## PdAgF4, (100) film, about 11 Å thick ({110} on the underlying tetragonal axes)
HSE03 results
electronic density of states near the Fermi level (within about 0.2 eV): 0.139 states/eV per atom

## BaZn6Si2 (P4/mmm), Ag substituting for Zn (12-fold site), 1 in 24
optPBE-vdW results
remark: doubtful
electronic density of states near the Fermi level (within about 0.4 eV): 0.258 states/eV per atom

## Ca2AlO4 (I4/mmm), Cd substituting for Al, 1 in 5
DFT-LDA results
remark: doubtful: it includes the strain energy of another functional's geometry
energy of substitution: 8.13 eV

## Ag3Cu (P63/mmc, no. 194)
SG4 results
electronic density of states near the Fermi level (within about 0.2 eV): 0.315 states/eV per atom

## Ir4AgRh2 (Amm2, no. 38)
GGA-PBEsol results
theoretical energy gap: 0.00 eV

## Y2Pt3PdGa4 (C222, no. 21), Al_Ga defect (site 2 of 3), substituted fraction x = 1/12
GGA-PBEsol results
energy of substitution: -0.37 eV

## BaCu2O3 (P2/m)
OFR2 results
electronic density of states near the Fermi level (within about 0.4 eV): 0.299 states/eV per atom

## Ni2SeTe2(0 0 1) surface (P-1, no. 2), 9.9 Å thick film
HSEsol results
WF: 4.92 eV

## SrNiRuGe2 (F222, no. 22)
HSEsol results
electronic density of states near the Fermi level (within about 0.4 eV): 0.260 states/eV per atom

## IrNi3Si4 (R3, no. 146), neutral V_Si defect (next to 2 Ir, 5 Ni and 6 Si), pure-element reservoirs, 32-atom supercell
GGA-PBEsol results
formation energy E_f: 0.08 eV

## Nb2Co3Ge(10-10) surface (P63/mmc, no. 194), 4.2 Å thick film
r2SCAN meta-GGA results
WF: 4.02 eV

## PbCdHg2Se4 (I-42m, no. 121)
GGA-PBEsol results
formation energy per atom: -0.28 eV atom⁻¹

## fcc Fe
GGA-PBEsol results
remark: doubtful
electronic density of states near the Fermi level (within about 0.4 eV): 1.624 states/eV per atom
maximum local spin moment: 0.001 μB
lab value: ordered moment 0.7 μB (fcc, for Fe, metastable fcc phase)

## Rh2S3 (Pbcn, no. 60)
r2SCAN meta-GGA results
formation energy per atom: -0.65 eV atom⁻¹
lab value: formation enthalpy -243 kJ/mol, or -0.504 eV/atom (orthorhombic, 298 K)

## PdPt5Cu4 (P2/m, no. 10)
GGA-PBEsol results
cell volume per atom: 13.7 Å3/atom

## A15 Mo3Sn (Pm-3n, no. 223), Cr_Mo defect, substituted fraction x = 1/24
MACE-MPA-0 (machine-learned potential) results
energy of substitution: 0.31 eV

## Pt (Fm-3m)
r²SCAN+SOC results
cell volume per atom: 15.3 Å3/atom
lab value: volume 15.08 Å³/atom (diffraction)

## InAl5N3P3 (P3m1, no. 156), C_N defect (site 1 of 3), substituted fraction x = 1/12
r2SCAN meta-GGA results
electronic density of states near the Fermi level (within about 0.4 eV): 0.043 states/eV per atom

## Ti2WRu(1 1 0) surface (P4/mmm, no. 123), 4.3 Å thick film
r2SCAN meta-GGA results
WF: 4.13 eV

## Sr2Zr3O8(1 1 0) surface (C2/m, no. 12), 11.2 Å thick film
HSE06 hybrid DFT results
specific surface energy: 0.99 J m-2

## CuPt-ordered In2PAs(11-20) surface, 4.2 Å thick film
GGA-PBEsol results
electron affinity: 3.65 eV

## Hf2NbMn3 (P4/mmm, no. 123)
PBEsol+DMFT results
largest screened d-shell local moment in the paramagnetic phase: 1.424 μB
instantaneous d-shell moment (maximum over sites): 2.377 μB
quasiparticle mass renormalisation: 2.013

## NaNbS6 (Cc), Te substituting for S (site 1 of 6), 1 in 24
HISS results
theoretical widest gap in the density of states around EF: 2.715 eV
theoretical ε(lowest unoccupied) − ε(highest occupied): 2.715 eV

## W2Mo3Se10, sheet
HSE06 hybrid DFT results
ionization energy: 5.61 eV

## TaFeAs (Pnma, no. 62), neutral Ta_Fe defect, 24-atom supercell
HSE06 hybrid DFT results
electronic density of states near the Fermi level (within about 0.4 eV): 0.327 states/eV per atom

## SrCrMn2F8 (Cmmm, no. 65)
r2SCAN meta-GGA results
remark: not the ground state
cell volume per atom: 14.6 Å3/atom

## NbRhAs2 (Pnma, no. 62)
mBEEF results
remark: doubtful: it includes the strain energy of another functional's geometry
formation energy per atom: -0.69 eV atom⁻¹

## Hf7Ta (Im-3m, no. 229)
r2SCAN meta-GGA results
calculated density: 13.81 g/cm3
average nearest-neighbor distance ⟨dNN⟩: 3.034 Å
lattice parameter a: 7.006 Å
mean separation ⟨d⟩ between tantalum and its 8 closest neighbors: 3.034 Å
mean separation ⟨d⟩ between hafnium and its 8 closest neighbors: 3.034 Å

## Ba2MgAg3Sn4 (P-4m2, no. 115), neutral N_i defect, 30-atom supercell
r2SCAN meta-GGA results
electronic density of states near the Fermi level (within about 0.4 eV): 0.405 states/eV per atom

## PdCu6 (R-3m)
DFT-LDA results
electronic density of states near the Fermi level (within about 0.4 eV): 0.302 states/eV per atom

## In2GaAlP4 (Pm, no. 6), S_P defect (site 3 of 8), substituted fraction x = 1/16
r2SCAN meta-GGA results
lattice parameter a: 7.005 Å
lattice parameter b: 4.024 Å
length of lattice vector c: 13.31 Å
⟨d⟩ from the doped site to its 4 NNs: 2.529 Å
lattice volume change on a per-atom basis: 0.575 %

## W2Co3Ni3 (R32)
SevenNet-0 (machine-learned potential) results
cell volume per atom: 12.1 Å3/atom